Simulation summary

When Ca2(Se2O5)(SeO3) (space group P-1) is calculated with an optimally tuned hybrid with spin-orbit coupling, the calculated VBM–CBM gap is 6.05 eV.
We ran r2SCAN meta-GGA on Al₃Ge₄Pt₄ (space group R3̄m, #166) and found that its magnetic moment per atom is 0.00 μB/atom.
When Au₃Sb₄Y₃ (space group I4̄3d, #220) is calculated with r2SCAN meta-GGA, the D_calc is 9.18 g/cm^3, the energy above the lowest-energy combination of other phases is -43 meV per atom and the cohesion energy is 4.20 eV/atom. Measurements on Au3Sb4Y3 (I-43d) find a density of 9.35 g/cm³ (directly measured density).
When Au₂Se₇Sr₈ (space group R3̄m, #166) is calculated with HSE06 hybrid DFT, the calculated VBM–CBM gap is 0.81 eV.
We ran r2SCAN meta-GGA on CaLi₄O₁₂W₃ (space group P2/c, #13) and found that its E_form is -2.54 eV/atom.
When Be₃N₂ (space group Pn3̄m, #224) (spin polarization neglected) is calculated with r2SCAN meta-GGA, the average volume per atom is 6.7 Å3/atom. As measured, Be3N2 (Ia-3) has a volume of 6.75 Å³/atom (diffraction).
We ran r2SCAN+U+rVV10 on haydeeite (Cl₂Cu₃H₆MgO₆) (remark: the magnetic order is undecided) and found that its largest atom-resolved magnetic moment is 0.72 μB, its magnetic polarization J is 0.18 T and its E(lowest non-FM order) − E(FM) is 0.0 meV per magnetic atom.
When LaNaSe₂ (space group C2/m, #12) is calculated with r2SCAN meta-GGA, the magnetic moment per atom is 0.00 μB/atom.
We ran r2SCAN meta-GGA on Ca₉Ge₂S₈ (space group Cm, #8) and found that its average volume per atom is 23.6 Å3/atom.
We ran r2SCAN meta-GGA on Ga₂N₈SbTaZn₄ (space group Pm, #6) and found that its D_calc is 6.85 g/cm^3 and its cohesion energy is 4.17 eV/atom.
When O₃₂Ti₁₅W (space group Fmmm, #69) is calculated with r2SCANh, the calculated VBM–CBM gap is 0.18 eV.
We ran r2SCAN meta-GGA on the (110) surface plane of BaCu₂Si₂ (space group I4/mmm, #139) and found that its work function Φ is 3.13 eV.
We ran r2SCAN meta-GGA on the (010) surface plane of Ag₁₃Au₂CuPt₈ (space group Cm, #8) and found that its specific surface energy is 1.12 J m-2.
When the (0001) surface of Zr3Ge2N2 (space group R-3m) is calculated with learned potential, on a structure that it relaxed and DFT didn't, the H adsorption energy from a machine-learned potential (geometry optimized with that potential, not DFT) is -0.54 eV.
We ran r2SCAN meta-GGA on CrFeGaO₄ (space group P4₁22, #91) and found that its E_form is -1.99 eV/atom.
We ran an optimally tuned hybrid (PBE-based, with a spin-orbit correction) on CdHgMgTe₄Zn (space group I4̄, #82) and found that its calculated difference between the minimum direct gap and the fundamental gap with the optimally tuned hybrid functional is 0.00 eV.
We ran r2SCAN meta-GGA on Y2ThIr9 (space group R-3m) and found that its G is 70 GPa and its E is 191 GPa.
We ran r2SCAN+rVV10 on the (101̄4) surface plane of Mg₅SSe₃Te (space group R3m, #160) and found that its specific surface energy is 0.66 J m-2.
When Ga₂KMo₆N₉ (space group P6̄, #174) is calculated with r2SCAN meta-GGA (remark: the magnetic order is undecided), the largest atom-resolved magnetic moment is 0.15 μB, the magnetic polarization J is 0.08 T and the magnitude of the spin polarization at the Fermi level is 41 %.
We ran r2SCAN+rVV10 on AsO₂ (space group C2/c, #15) and found that its bulk modulus is 144 GPa.
When MgHg2O2 (space group R-3m) is calculated with r2SCAN meta-GGA, the magnetic moment per atom is 0.00 μB/atom.
We ran r2SCAN+rVV10 on the (100) surface of AlTi4Ge2AsO16 (space group Cmmm) and found that its electron affinity Eea calculated with a semilocal XC functional is 6.02 eV and its VBM depth below vacuum (semi-local functional) is 7.73 eV.
When Ti4C3N (space group R-3m) is calculated with r2SCAN meta-GGA, the G is 210 GPa and the E is 502 GPa.
When zinc-blende InAs (space group F-43m) is calculated with r2SCANh, the magnetic moment per atom is 0.00 μB/atom.
When As₃BN (space group P1, #1) is calculated with r2SCAN meta-GGA, the D_calc is 3.64 g/cm^3, the energy above the lowest-energy combination of other phases is 32 meV per atom and the cohesion energy is 4.44 eV/atom.
We ran r2SCAN meta-GGA on AgVTeO6 (space group P-31c) and found that its average volume per atom is 12.6 Å3/atom.
When Ba₂BiGaO₆ (space group Fm3̄m, #225) is calculated with r2SCAN+rVV10, the D_calc is 7.84 g/cm^3, the energy above the lowest-energy combination of other phases is -19 meV per atom, the cohesion energy is 4.97 eV/atom and the Fermi-level density of states is 0.03 per eV per atom.
When O₇Si₂Ti₂ (space group P1̄, #2) is calculated with r2SCAN+U, the D_calc is 3.59 g/cm^3.
When GaMg₂N₄P (space group Pmn2₁, #31) is calculated with HSE06 hybrid DFT, the magnetic moment per atom is 0.00 μB/atom.
When Br₃La₈Ni₂₆ (space group P2/m, #10) is calculated with r2SCAN meta-GGA (remark: the magnetic order is undecided), the largest atom-resolved magnetic moment is 0.47 μB, the magnetic polarization J is 0.10 T, the magnitude of the spin polarization at the Fermi level is 57 % and the E(lowest non-FM order) − E(FM) is 0.0 meV per magnetic atom.
We ran HSEsol on Cs24Sn7Sb2Te23 (space group P1) (no spin) and found that its average volume per atom is 45.8 Å3/atom.
We ran r2SCAN meta-GGA on Na₂O₇W₂ (space group P2₁/c, #14) and found that its E_form is -2.30 eV/atom. Experiment gives Na2O7W2 (Cmce) a formation enthalpy of -2485 kJ/mol.